First-principles data

| Crystal | Symmetry | System | Theory | Result | experiment |
|---|---|---|---|---|---|
| Ir3Ge7-type Mo₃Sb₇ | - | at p = 2 GPa | PET-OMat-S (machine-learned potential) | cell volume per atom 22 Å^3/atom | - |
| NiPdFe₆ | P4/mmm, tetragonal | - | DFT (r2SCAN) | magnetic moment per atom 2.3 Bohr magnetons per atom | - |
| ordered InSb₀.₆As₀.₄ | I-4m2, tetragonal | - | DFT (PBEsol) | lowest q = 0 optical phonon frequency ν_opt (minus sign if imaginary) 32.70 cm^-1 | - |
| Sb | Pm-3m, cubic | initial space group: Pm-3m | PBE+D3(BJ) | cell volume per atom 29 Å^3/atom | volume 31.55 Å³/atom (diffraction) |